GeBi4Te7 (P-3m1), -1% biaxial strain in the (0001) plane by DFT (LDA) => calculated band gap 0.39 eV [expt.: unstrained GeBi4Te7 (P-3m1): band gap 0.21 eV (electrical resistivity)]
GaSb by DFT-PBE => lattice constant a 6.218 Å, density 5.291 g/cm³, mean distance to the nearest neighbour 2.692 Å [expt.: a = 6.096 Å (cubic, 300 K), density 5.6 g/cm³]
CuIn<sub>4</sub> (I4/mmm, tetragonal) by PW91 => density of states within about 0.2 eV of the Fermi level 0.403 states/eV per atom
BaAl<sub>2</sub>HfO<sub>6</sub> (R32, rhombohedral) by DFT-PBE (remark: doubtful: it includes the strain energy of another functional's geometry) => formation energy -2.93 eV per atom
Fe<sub>3</sub>Co<sub>4</sub>Ni<sub>5</sub> (Pmmm, orthorhombic) by DFT-PBE => volume 11.1 Å³ per atom
TiMoTe<sub>4</sub> (P2/m, monoclinic) by rev-vdW-DF2 => volume 25.5 Å³ per atom
CoAu<sub>2</sub>Ag (Pmm2, orthorhombic), ε<sub>biax</sub> = +1.5% in the (001) plane, all other strains zero by DFT-PBE => net magnetic moment 0.44 μB per atom
tetragonal TlInTe2 (I4/mcm), +4.5% shear strain between [100] and [001] by DFT-PBEsol => mean electron effective mass 0.17 electron masses
ordered Ge<sub>0.5</sub>Si<sub>0.5</sub>O<sub>2</sub> (P2<sub>1</sub>/c, monoclinic) by DFT-r2SCAN => calculated band gap 3.38 eV
AuSn<sub>8</sub>Sb (C222, orthorhombic), (001) plane strained biaxially by +1.5% by DFT-PBE => density of states within about 0.2 eV of the Fermi level 0.491 states/eV per atom, energy relative to the unstrained cell 2.395 meV/atom, mean in-plane stress, positive in tension 0.884 GPa
HfSiO<sub>4</sub> (I-4m2, tetragonal), (001) plane strained biaxially by -0.75% by SevenNet-l3i5 (machine-learned potential) => volume 11.4 Å³ per atom [expt.: unstrained HfSiO4 (I41/amd): volume 10.73 Å³/atom (diffraction)]
Ta<sub>3</sub>VC<sub>4</sub> (Pm-3m, cubic), lattice parameters set to Hf<sub>3</sub>VC<sub>4</sub> values by rev-vdW-DF2 => density of states within about 0.2 eV of the Fermi level 0.497 states/eV per atom, spin polarisation near the Fermi level 12.24 %
ordered Ta<sub>0.5</sub>Nb<sub>0.5</sub>N (Amm2, orthorhombic) by DFT-PBE (remark: doubtful: it includes the strain energy of another functional's geometry) => formation energy -1.16 eV per atom
In7P6As (R3m), +0.8% biaxial strain in the (0001) plane by PET-OMat-S (machine-learned potential) => volume 27.2 Å³ per atom
Sn<sub>2</sub>Pd<sub>3</sub>Ge (R-3m, rhombohedral) by DFT (LDA) => calculated band gap 0.00 eV
NbW3S7Se (P3m1), +0.8% uniaxial strain along [11-20] by GFN1-xTB (tight binding) => calculated band gap 0.00 eV
ZrTaSnSe<sub>6</sub> (P3m1, trigonal), +1% [11-20] uniaxial strain, lateral dimensions fixed by rev-vdW-DF2 => density of states within about 0.2 eV of the Fermi level 0.310 states/eV per atom, energy relative to the unstrained cell 0.820 meV/atom, uniaxial stress, positive in tension 1.101 GPa
C<sub>5</sub>Si<sub>3</sub> (P3m1, trigonal), pressure: 2 GPa by GFN1-xTB (tight binding) => volume 9.8 Å³ per atom
MoB4 (Immm), +2% biaxial strain in the (001) plane by DFT-PBE => density of states within about 0.2 eV of the Fermi level 0.101 states/eV per atom, energy relative to the unstrained cell 12.75 meV/atom, mean in-plane stress, positive in tension 11.04 GPa
Hf<sub>3</sub>Si<sub>3</sub>N<sub>8</sub> (Pm, monoclinic) by DFT-PBE (remark: doubtful) => hole mass (harmonic mean over directions) 1.527 m_e
LaTe<sub>3</sub>, sheet, under an in-plane biaxial strain of -1% by PET-MAD-S 1.6 (machine-learned potential) => energy relative to the unstrained cell 2.668 meV/atom, mean in-plane stress, positive in tension -1.785 N/m
ordered Ca<sub>0.5</sub>Sr<sub>0.5</sub>SnO<sub>3</sub> (P4/mmm, tetragonal) by LAK (remark: doubtful: it includes the strain energy of another functional's geometry) => formation energy -2.49 eV per atom
CuO (P63/mmc) by optB86b-vdW (remark: doubtful) => density of states within about 0.4 eV of the Fermi level 0.914 states/eV per atom
Fe<sub>2</sub>CoSi (P4/mmm, tetragonal) by PET-OMat-S (machine-learned potential) => formation energy -0.27 eV per atom